First-principles data

## Er1 Pd1 Sb1 (F-43m)
rev-vdW-DF2 results
modulus of elasticity in shear (isotropic): 46.2 GPa
isotropic Young's modulus: 120 GPa
Poisson coefficient ν in the isotropic approximation: 0.294
C11: 152 GPa
C12: 69.5 GPa
C13: 69.5 GPa
experimental value: Young's modulus 123 GPa (half-Heusler, polycrystal, spark plasma sintered, PEM)

## C15 NbCr2 (Fd-3m)
GGA-PBEsol results
modulus of elasticity in shear (isotropic): 65.4 GPa
isotropic Young's modulus: 180 GPa
Poisson coefficient ν in the isotropic approximation: 0.378
C11: 325 GPa
C12: 208 GPa
C13: 208 GPa
experimental value: shear modulus 79.6 GPa (experiment quoted from Chu et al. 1995), Young's modulus 220 GPa (Laves), Poisson's ratio 0.32 (experiment quoted from Thoma et al. 1997)

## cubic perovskite potassium manganese fluoride
PBE+U results
modulus of elasticity in shear (isotropic): 27.2 GPa
isotropic Young's modulus: 70.6 GPa
Poisson coefficient ν in the isotropic approximation: 0.298
C11: 105 GPa
C12: 34.7 GPa
C13: 34.7 GPa
experimental value: shear modulus 32.5 GPa (VRH average of elastic constants of Aleksandrov et al.), Poisson's ratio 0.294 (cubic perovskite, 298 K, Hill average of single-crystal elastic constants, ultrasonic pulse), C11 115.3 GPa (perovskite, 293 K, sound velocity), C12 39.7 GPa (perovskite, 293 K, sound velocity)

## Al2 Mg3 O12 Si3 (Ia-3d)
HSE06 hybrid DFT results
modulus of elasticity in shear (isotropic): 90.1 GPa
isotropic Young's modulus: 230 GPa
Poisson coefficient ν in the isotropic approximation: 0.277
C11: 295 GPa
C12: 111 GPa
C13: 111 GPa
experimental value: shear modulus 89.6 GPa (pyrope, 298 K, Voigt-Reuss-Hill average), Poisson's ratio 0.27 (pyrope, 298 K), C11 296.2 GPa (garnet, Brillouin scattering), C12 117 GPa (pyrope, garnet, single crystal, 298 K)

## 3C-SiC (F-43m)
r²SCAN+rVV10 results
modulus of elasticity in shear (isotropic): 203 GPa
isotropic Young's modulus: 470 GPa
Poisson coefficient ν in the isotropic approximation: 0.158
C11: 414 GPa
C12: 137 GPa
C13: 137 GPa
experimental value: shear modulus 168 GPa (β, single crystal, unrelaxed, resolved on {111}<110> slip system, from measured elastic constants), Young's modulus 414 GPa (polycrystal, chemically vapor-deposited), Poisson's ratio 0.16 (beta, ceramic, sintered, about 93% dense), C11 390 GPa (cubic), C12 142 GPa (zinc blende (3C, beta), quoted earlier experiment)

## tetragonal tungsten disilicide
revPBE results
modulus of elasticity in shear (isotropic): 186 GPa
isotropic Young's modulus: 434 GPa
Poisson coefficient ν in the isotropic approximation: 0.163
C11: 412 GPa
C12: 114 GPa
C13: 91.0 GPa
experimental value: shear modulus 204 GPa, Young's modulus 468 GPa, Poisson's ratio 0.14, C11 442.8 GPa, C12 121.7 GPa, C13 81 GPa

## Pd (Fm-3m)
MS2 results
modulus of elasticity in shear (isotropic): 64.7 GPa
isotropic Young's modulus: 175 GPa
Poisson coefficient ν in the isotropic approximation: 0.355
C11: 260 GPa
C12: 173 GPa
C13: 173 GPa
experimental value: shear modulus 43 GPa (polycrystal), Young's modulus 123 GPa (fcc), Poisson's ratio 0.393 (polycrystal, 291 K, pure, cast), C11 226.2 GPa (280 K), C12 176.04 GPa (fcc, single crystal, 300 K, adiabatic)

## MgCr2O4 (magnesium chromite) (Cmcm)
PBE+D3 results
modulus of elasticity in shear (isotropic): 99.6 GPa
isotropic Young's modulus: 255 GPa
Poisson coefficient ν in the isotropic approximation: 0.280
C11: 347 GPa
C12: 117 GPa
C13: 74.7 GPa

## V2GeC (P63/mmc)
optB86b-vdW results
modulus of elasticity in shear (isotropic): 105 GPa
isotropic Young's modulus: 266 GPa
Poisson coefficient ν in the isotropic approximation: 0.265
C11: 297 GPa
C12: 128 GPa
C13: 140 GPa

## tetragonal CsPb2Br5
optB86b-vdW results
modulus of elasticity in shear (isotropic): 10.9 GPa
isotropic Young's modulus: 27.4 GPa
Poisson coefficient ν in the isotropic approximation: 0.253
C11: 38.4 GPa
C12: 22.3 GPa
C13: 10.2 GPa

## hcp dysprosium
GGA-PBEsol results
modulus of elasticity in shear (isotropic): 26.1 GPa
isotropic Young's modulus: 64.9 GPa
Poisson coefficient ν in the isotropic approximation: 0.244
C11: 74.4 GPa
C12: 21.1 GPa
C13: 25.6 GPa
experimental value: shear modulus 25.4 GPa (low reliability), Young's modulus 63.2 GPa (hexagonal, 298 K), Poisson's ratio 0.247 (hcp, 300 K), C11 74.7 GPa (hcp, single crystal, 298 K), C12 25.5 GPa (295 K, measured values compiled by Hearmon), C13 21.8 GPa (single crystal)

## PbHfO3 (lead hafnate) (Pbam)
r2SCAN meta-GGA results
modulus of elasticity in shear (isotropic): 80.9 GPa
isotropic Young's modulus: 204 GPa
Poisson coefficient ν in the isotropic approximation: 0.258
C11: 211 GPa
C12: 94.1 GPa
C13: 65.7 GPa